Calculated properties

We ran r2SCAN0 on tetragonal In5RhCe in P4/mmm and found that its lattice parameter a is 4.661 Å and its unit-cell parameter c is 7.539 Å. In the lab, it shows a = 4.652, c = 7.542 Å (x-ray diffraction). We ran BLYP on tetragonal Sn3NaK3Se8 in P4/nbm and found that its lattice parameter a is 8.677 Å and its unit-cell parameter c is 14.196 Å. We ran LAK on tetragonal ZrSiS in P4/nmm and found that its lattice parameter a is 3.573 Å and its unit-cell parameter c is 8.263 Å. In the lab, it shows a = 3.545, c = 8.058 Å (tetragonal PbFCl type, single crystal, 293 K, single-crystal X-ray diffraction). When monoclinic W2YbLiO8 in P2/c is calculated with r2SCANh, the lattice parameter a is 4.952 Å, the lattice parameter b is 5.853 Å, the unit-cell parameter c is 10.820 Å and the angle between the a and c axes is 114.71 degrees. When haydeeite (Cu3MgO6H6Cl2) is calculated with LAK, the lattice parameter a is 6.296 Å and the unit-cell parameter c is 5.824 Å. Experimentally, it has a = 6.273, c = 5.747 Å (293 K, diffraction). When rock-salt LaSb in Fm-3m is calculated with GGA-PBEsol, the lattice parameter a is 6.452 Å. In the lab, it shows a = 6.47 Å (rock-salt). We ran PBE+D3 on monoclinic Bi3O4Cl in C2/c and found that its lattice parameter a is 19.224 Å, its lattice parameter b is 5.696 Å, its unit-cell parameter c is 5.709 Å and its angle between the a and c axes is 107.02 degrees. When half-Heusler SnNiTi is calculated with vdW-DF3-opt2, the lattice parameter a is 5.906 Å. When it is measured, a = 5.94 Å (half-Heusler). When GdAgGe in P-62m is calculated with RPBE, the lattice parameter a is 7.320 Å and the unit-cell parameter c is 4.306 Å. Experiment gives GdAgGe (P-62m) a = 7.154, c = 4.237 Å (single crystal, single-crystal X-ray diffraction). When demicheleite-(Cl) (BiSCl) is calculated with GGA-PBEsol, the lattice parameter a is 7.702 Å and the unit-cell parameter c is 10.059 Å. Measurements on BiSCl (Pnma) find a = 7.75, b = 3.994, c = 9.976 Å (powder X-ray diffraction, on the paper's own axes). When cubic Cu3N is calculated with revPBE+D3, the lattice parameter a is 3.768 Å. Experimentally, it has a = 3.81 Å (D0_9). When Li2In2SiS6 in Cc is calculated with r²SCAN, the lattice parameter a is 12.174 Å, the lattice parameter b is 7.076 Å, the unit-cell parameter c is 12.151 Å and the angle between the a and c axes is 110.07 degrees. Experiment gives Li2In2SiS6 (Cc) a = 12.074, b = 7.022, c = 12.08 Å (single crystal, 296 K, single-crystal diffraction, on the paper's own axes). When hetaerolite (Mn2ZnO4) is calculated with vdW-DF3-opt2, the lattice parameter a is 5.705 Å and the unit-cell parameter c is 9.253 Å. In experiments on Mn2ZnO4 (I41/amd), a = 8.087 Å (spinel, face-centred spinel cell). When tetragonal EuLi2GeS4 in I-42m is calculated with LAK, the lattice parameter a is 6.550 Å and the unit-cell parameter c is 7.909 Å. In experiments on EuLi2GeS4 (I-42m), a = 6.545, c = 7.696 Å (tetragonal, 173 K). We ran vdW-DF-cx on YPtSb in F-43m and found that its lattice parameter a is 6.545 Å. In experiments on it, a = 6.532 Å (powder). We ran LDA on monoclinic Hg3Tl2S4 in C2/c and found that its lattice parameter a is 11.239 Å, its lattice parameter b is 6.657 Å, its unit-cell parameter c is 12.612 Å and its angle between the a and c axes is 115.63 degrees.